Simulation summary

At the DFT-PBE level, MoN (P63/mmc) (+1.6% biaxial strain in the (0001) plane, other dimensions held) shows an average distance from each atom to its closest neighbor of 2.184 Å, a shortest N nearest-neighbour distance of 2.168 Å and a longest N bond length in the first coordination shell of 2.231 Å. At the MACE-MPA-0+D3(BJ) (machine-learned potential) level, InGaAl2N4 (P-42m) (at 5 GPa) (remark: without LO-TO splitting) shows a highest Γ-point phonon frequency of 706 cm^-1. According to DFT-PBEsol, SnGe5N8 (I-4) (remark: doubtful) has a directional harmonic mean hole mass ⟨1/mh*⟩⁻¹ of 1.544 mₑ. According to DFT-r2SCAN, PbS (P63/mmc) has a Hill-averaged shear modulus GH of 28.38 GPa, a polycrystalline Young's modulus (Hill) of 73.32 GPa, a total energy with respect to the NaCl-type structure of 66.00 meV per atom, a Poisson's ratio (Hill) of 0.292 and a longitudinal sound speed in the polycrystalline material of 3.606 km/s. In experiments on PbS (Fm-3m), the shear modulus is 34.3 GPa (isotropic-solid value) and the Poisson's ratio is 0.276 (isotropic average of measured elastic constants). In experiments on PbS (NaCl type, Fm-3m), the longitudinal speed of sound is 3460 m/s. In experiments on PbS (galena, Fm-3m), the Young's modulus is 83.3 GPa (isotropic mean value for mineral).